Computed values

[G0W0@r²SCAN] LiPdSn in P4/nmm: excited-electron lifetime at 2 eV from one-shot GW = 3.8 fs, hot-electron inelastic mean free path at 2 eV calculated with G0W0 = 3.5 nm, hot-electron inelastic mean free path at 5 eV calculated with G0W0 = 1.5 nm, G0W0 hole lifetime at 2 eV = 6.2 fs, hole IMFP at 2 eV (G0W0) = 3.0 nm
[r²SCAN+rVV10] Ag₂SnTe₂Se in Cmc2₁, (100) slab: ionization potential (IP) = 5.06 eV
[DFT-r2SCAN] Y₆Ga₂Al in Pnma: heat of formation = -0.44 eV atom⁻¹
[DFT-r2SCAN] LiMg₃Zn in Cmcm: heat of formation = -0.10 eV atom⁻¹
[Boltzmann equation in r²SCAN+rVV10] ZnP₄ in P4₁2₁2: average frequency-normalised phonon linewidth at room temperature (Boltzmann transport, r2SCAN) = 14.20 %
[DFT-r2SCAN] Y2MgSi2 in P4/mbm: mass density = 3.94 g/cm^3, signed distance to the hull of all other phases (positive above) = -66 meV atom⁻¹, atomisation energy per atom = 4.64 eV atom⁻¹, total density of states (TDOS) at EF = 0.29 per eV per atom
[derived from AMSET without the carriers' screening of phonons (r²SCAN's bands fitted to HSE06's, with spin-orbit coupling), and from the phonons' Boltzmann equation (r²SCAN)] Ga₂SiSe in I-42d: figure of merit zT at 600 K and optimal hole doping, with κl scaled from its 300 K value = 0.368
[Boltzmann equation in the hybrid HSE06] Ba₃Ta₄O₁₂ in Im-3m (remark: without scattering by electrons; metallic, and in good metals electrons carry most of the heat; the lattice part leaves out scattering by electrons, so may be too high): ratio of κL along the most conductive direction to that along the least conductive at room temperature (Boltzmann transport, HSE06) = 1.00, smallest eigenvalue of κ_lat (HSE06, phonon BTE, T = 300 K) = 11.91 W/(m K), Tr(κph)/3 at room temperature at the HSE06 level = 11.91 W/(m K)
[DFT-r2SCAN] ZrTiC in C2/m: r2SCAN square-wire resistivity ρ (w = 8 nm, T = 300 K, any SOC correction included) = 43.7 uOhm cm, electron transport relaxation time τtr at room temperature (Drude model, r2SCAN, incl. any SOC correction) = 11.8 fs, phonon-limited resistivity at 77 K from the Ziman formula (r2SCAN, including any spin-orbit correction) = 3.50 uOhm cm, ħω_p (r2SCAN, incl. any SOC correction) = 3.39 eV, phonon-limited (1/ρ)(dρ/dT) at room temperature = 0.422 % per K, ratio of worst-direction to best-direction resistivity in r2SCAN, after any SOC correction = 2.36
[HSE06, on the structure from r²SCAN+U] Fe₃Al₂Si₃O₁₂ in Ia-3d: optical dielectric constant = 3.31
[derived from AMSET without the carriers' screening of phonons (r²SCAN's bands fitted to HSE06's, with spin-orbit coupling), and from the phonons' Boltzmann equation (r²SCAN)] Sr₃Ga₂O₆ in I4/mmm: maximum n-type thermoelectric figure of merit at 900 K (κL scaled from 300 K) = 0.080
[DD-r²SCANH with spin-orbit coupling] CaCd3O4 in Imm2: lowest direct band-to-band transition energy minus band gap in DD-r2SCANH = 0.32 eV
[DFT-r2SCAN] Sr₂PdO₃ in C2/c: heat of formation = -2.28 eV atom⁻¹
[DFT-r2SCAN] A15 Ta₃Au in Pm-3n, (310) slab: γ_surf = 2.61 J/m²
[DFT-r2SCAN] CaCoRuO5 in P-1: mass density = 4.84 g/cm^3, signed distance to the hull of all other phases (positive above) = 41 meV atom⁻¹, atomisation energy per atom = 5.16 eV atom⁻¹
[HSE06+D3] SrSeO₃ in Pnma: calculated Eg = 5.33 eV
[DFT-r2SCAN] TiTa3C4 in I4/mmm: mass density = 12.19 g/cm^3, signed distance to the hull of all other phases (positive above) = 0 meV atom⁻¹, atomisation energy per atom = 8.19 eV atom⁻¹, total density of states (TDOS) at EF = 0.30 per eV per atom
[optB86b-vdW] Li₃HoSb₂ in P-3m1 (remark: 4f levels left out): calculated Eg = 0.00 eV
[r²SCAN+rVV10, from the Fermi surface] PdSnAs in P2₁/c: average plasma frequency = 2.69 eV
[Boltzmann equation in r²SCAN] Sc₄Ga₂O in I4/mmm (remark: without scattering by electrons; metallic, and in good metals electrons carry most of the heat; the lattice part leaves out scattering by electrons, so may be too high): highest-to-lowest directional ratio of lattice thermal conductivity κl at room temperature obtained by solving the BTE with r2SCAN force constants = 2.92, smallest eigenvalue of the κL tensor at room temperature (r2SCAN-BTE) = 2.87 W/(m K), r2SCAN BTE lattice thermal conductivity at room temperature, averaged over x, y and z = 6.55 W/(m K)
[r²SCAN+rVV10] NaPb4S5 in I4/m: net spin moment = 0.00 μB/atom
[DFT-r2SCAN] ternary skutterudite Ge3Ir2S3 in R-3: shear modulus μ = 87 GPa, Young modulus = 215 GPa
[HSE06, on the structure from r²SCAN] YF₃ in Pm-3m: optical dielectric constant ε∞ calculated with HSE06 = 1.83 [expt.: YF3 (Pnma): electronic permittivity 2.397 (along b, 295 K, polarized infrared reflectance)]
[Boltzmann equation in the hybrid HSE06] BaNi2(AsO4)2 in R-3, temperature: 300 (remark: without scattering by spins): mean phonon thermal conductivity at room temperature from Boltzmann transport with the HSE06 hybrid functional = 2.25 W/(m K), smallest eigenvalue of κ_lat (HSE06, phonon BTE, T = 300 K) = 1.21 W/(m K), ratio of κL along the most conductive direction to that along the least conductive at room temperature (Boltzmann transport, HSE06) = 2.29